DFT results

formula & symmetry & case & measured & theory & remark & result \\
\hline
TiRhAg2 & I4/mmm & at 3 GPa & - & OFR2 & - & D(E) averaged from about 0.2 eV below to about 0.2 eV above E$_F$ 0.426 states/eV per atom; average v$_F$ 3.972 10⁵ m/s \\
Ba$_2$IrCu & #160 & ε$_{biax}$ = -0.75% in the (0001) plane & - & r2SCAN meta-GGA & - & lattice parameter a 4.356 Å; lattice parameter c 25.52 Å; theoretical density 6.301 g/cm³; average nearest-neighbor distance 2.875 Å; shortest Cu–neighbor distance in the first coordination shell 2.515 Å; longest Cu bond length in the first coordination shell 2.515 Å \\
Cd$_7$Sn & #225 & - & - & r2SCAN meta-GGA & - & computed E$_{gap}$ 0.00 eV \\
Th2As2Se & P-3m1 & - & - & LDA+SOC & - & formation enthalpy -1.22 eV/atom \\
InGa5N6 & P3m1 & - & - & MACE-MPA-0+D3(BJ) (machine-learned potential) & - & V/N 12.0 Å^3/atom \\
GaAlAsSb & P3m1 & - & - & HISS & - & computed direct band gap 0.633 eV \\
ScBr$_2$Cl & #1 & - & - & rVV10 & - & V/N 28.8 Å^3/atom \\
Pb$_4$MgS$_5$ & #166 & - & - & HSE06 hybrid DFT & - & theoretical density 6.806 g/cm³; average nearest-neighbor distance 2.888 Å; lattice parameter a 4.101 Å; lattice parameter c 50.93 Å; average distance from the Mg site to its 6 nearest neighbors 2.729 Å \\
LiCuO & I4/mmm & - & volume 11.50 Å³/atom (diffraction) & r2SCAN meta-GGA & - & V/N 11.2 Å^3/atom \\
B1 PbTe & - & uniaxial [110] strain of +1.5% & unstrained PbTe (Fm-3m): volume 29.18 Å³/atom (diffraction) & N12 & - & V/N 34.3 Å^3/atom \\
HfV$_2$N & #129 & lattice fixed to that of TiV$_2$N & - & SevenNet-l3i5 (machine-learned potential) & without LO-TO splitting & ω$_{max}$(Γ) 614 cm⁻¹ \\
CsMg$_4$PAs$_2$ & #123 & ε$_{biax}$ = -2% in the (100) plane & - & DFT-LDA & - & strain energy E$_s$ 4.989 meV per atom; average in-plane stress (σ$_{xx}$ + σ$_{yy}$)/2 (tensile > 0) -1.652 GPa \\